Computed values

| compound | space group | system | theory | bulk modulus B [GPa] | experiment |
|---|---|---|---|---|---|
| FeVP | #216 | - | PET-OMat-S (machine-learned potential) | 205 | - |
| Ru2TaTi | #123 | - | PBEsol | 251 | - |
| zinc telluride (ZnTe) | #160 | - | PBEsol | 51 | ZnTe (zincblende, F-43m): bulk modulus 51 GPa |
| gallium sesquisulfide (Ga2S3) | #167 | - | PET-OMAD-S (machine-learned potential) | 91 | Ga2S3 (Cc): bulk modulus 49 GPa (powder, high-pressure X-ray diffraction data of Lai et al.) |
| half-Heusler PdMgSb | #216 | - | PBEsol | 90 | - |
| GaSrGeH | #156 | - | PBEsol | 52 | - |
| Al2AsSb | #115 | biaxial ε_∥ = +2%, (001) plane | PBEsol | 57 | - |
| Ru2GeSi | #123 | - | r2SCAN | 255 | - |
| cubic zirconium oxysulfide | - | - | PBEsol | 144 | - |
| rutile germania | #136 | biaxial ε_∥ = -1.5%, (001) plane | PBEsol | 258 | unstrained GeO2 (rutile, P42/mnm): bulk modulus 265 GPa |
| InAlSb2 | #115 | - | PBEsol | 48 | - |
| Hf2ZrC3 | #71 | - | PBEsol | 249 | - |
| PtBe5 | #216 | - | LDA | 184 | - |
| SnGeSSe | #160 | - | PBEsol | 49 | - |
| VW2N3 | #187 | - | r2SCAN | 378 | - |
| CuWMoAl | F-43m | - | PBEsol | 209 | - |
| ZnHgTe2 | #156 | - | PET-OMAD-S (machine-learned potential) | 43 | - |
| VTi2CN2 | #139 | - | PBEsol | 303 | - |
| Sr2AsBr | #166 | - | PET-MAD-S 1.6 (machine-learned potential) | 30 | - |
| AlGa2P2As | #156 | - | GFN1-xTB (tight binding) | 60 | - |
| CuPt-ordered InGaP2 | R3m | - | PBEsol | 73 | - |
| TaNb2CN2 | #156 | - | PET-MAD-S 1.6 (machine-learned potential) | 263 | - |
| cubic SrF2 | Fm-3m | - | LDA | 85 | bulk modulus 69.1 GPa (isothermal, piston-cylinder compression) |
| Sn2PdAg | #164 | - | MACE-MPA-0 (machine-learned potential) | 63 | - |